Calculated properties

Ga$_{4}$N$_{3}$P in P$\bar{4}$3m, cubic | GFN1-xTB (tight binding) | atomic volume: 15.2 Å³ per atom
SnSi2 in C2/m, +1% uniaxial strain along [001] | DFT-PBEsol | lattice parameter a: 17.70 angstrom | lattice parameter b: 3.987 angstrom | lattice parameter c: 8.390 angstrom | ρ: 4.032 g/cc | mean NN distance: 2.443 angstrom | minimum first-shell distance around Sn: 2.572 angstrom
GeNbSiTi in Pmmm, orthorhombic, 10 GPa | optB88-vdW | DOS near E$_{F}$ (about ±0.2 eV): 0.576 states/eV per atom | Fermi-surface average of v$_{F}$: 4.816 10⁵ m/s
alpha-Sn in Fd-3m, +0.5% biaxial strain in the (001) plane | GFN1-xTB (tight binding) | atomic volume: 34.5 Å³ per atom [observed: unstrained Sn (Fd-3m): volume 34.19 Å³/atom (diffraction)]
carborundum in P3m1, trigonal, -2.4% isotropic strain within the (10$\bar{1}$0) plane | PET-MAD-S 1.6 (machine-learned potential) | strain-induced change in total energy: 19.95 meV atom⁻¹ | mean in-plane stress σ$_{∥}$ (positive = tensile): -13.24 GPa
YAlS3 in R-3c | DFT-PBEsol | calculated band gap: 1.33 eV
CdHg2Te3 in C2 | PBE+D4 | hole effective mass m$_{h}$* harmonically averaged over directions: 0.540 m_e
cubic strontium cobaltate, -1% isotropic strain within the (001) plane | DFT-PBEsol | atomic volume: 10.7 Å³ per atom [observed: unstrained SrCoO3 (Pm-3m): volume 11.23 Å³/atom (diffraction)]
Pt4SiGe3 in I4mm, on the lattice of Ni4SiGe3 | DFT-PBE | DOS near E$_{F}$ (about ±0.2 eV): 0.129 states/eV per atom
CaO$_{3}$Os in I4/mcm, tetragonal | MACE-MPA-0 (machine-learned potential) | atomic volume: 12.0 Å³ per atom
AlAs$_{3}$Ga$_{2}$ in P3m1, trigonal, +3% isotropic strain within the (0001) plane | GW (G₀W₀@PBE) | calculated minimum direct band gap: 0.703 eV
AsClCuGa in Cc, monoclinic, ε = +1.5% along [010], all other strain components zero | DFT-PBE | strain-induced change in total energy: 1.110 meV atom⁻¹ | applied uniaxial stress (σ > 0 for tension): 1.072 GPa
Cs2PtI6 in Fm-3m, +1.6% biaxial strain in the (111) plane | r2SCAN+rVV10 | atomic volume: 41.6 Å³ per atom [observed: unstrained Cs2PtI6 (Fm-3m): volume 40.73 Å³/atom (diffraction)]
SSeZr in P$\bar{6}$m2, hexagonal, lattice parameters set to MoSSe values | PBE+D3(BJ) | mean NN distance: 2.562 angstrom | Zr-site bond length averaged over the 6 nearest neighbours: 2.562 angstrom
B$_{4}$Ga$_{3}$InO$_{12}$ in R32, rhombohedral | RPBE | calculated minimum direct band gap: 2.735 eV
CaSe$_{2}$ in I4/mmm, tetragonal, ε_[001] = +3%, uniaxial | HSE06@PBE | calculated band gap: 0.86 eV
Br$_{4}$FeMn, 2D form | DFT (r2SCAN) | magnetization M: 1.50 Bohr magnetons per atom
Mo$_{3}$Te$_{8}$W in Imm2, orthorhombic, ε_[001] = +0.5%, uniaxial | rev-vdW-DF2 | strain-induced change in total energy: 0.216 meV atom⁻¹ | applied uniaxial stress (σ > 0 for tension): 0.591 GPa
AlIn$_{3}$P$_{4}$ in I$\bar{4}$2m, tetragonal | RPBE | ΔE$_{f}$: -0.33 eV per atom
MgSiO3 in C2/m | rigid-ion Morse (force field) | atomic volume: 10.2 Å³ per atom [observed: MgSiO3 (Pbca): volume 10.40 Å³/atom (diffraction)]
AlCoNiRu in F$\bar{4}$3m, cubic | DFT-PBE | DOS near E$_{F}$ (about ±0.2 eV): 0.996 states/eV per atom | Fermi-surface average of v$_{F}$: 1.870 10⁵ m/s | spin polarisation in the vicinity of the Fermi level: 10.04 % | maximum atom-resolved spin moment: 1.131 μB
B$_{2}$MgO$_{6}$Sr$_{2}$ in C2/m, monoclinic, biaxially strained by +1.5% in the (010) plane, cell otherwise fixed | DFT-PBE | strain-induced change in total energy: 2.875 meV atom⁻¹ | mean in-plane stress σ$_{∥}$ (positive = tensile): 2.911 GPa
BaPbSn2O6 in P4/mmm | mBJ | calculated minimum direct band gap: 3.540 eV
Bi$_{2}$FeLaO$_{6}$ in R3, rhombohedral | DFT-PBEsol (remark: doubtful) | electron effective mass: 3.68 m_e